Calculated properties

Compound, Space group, expt., Method, Result
Nb2K4S11, "Pca2_1, #29", -, PBE0, calculated band gap 3.0 eV
Cd4As2Br3, "Pa-3, #205", "a = 12.625 Å (150 K, diffraction)", optB88-vdW, cell length a 12.778 angstrom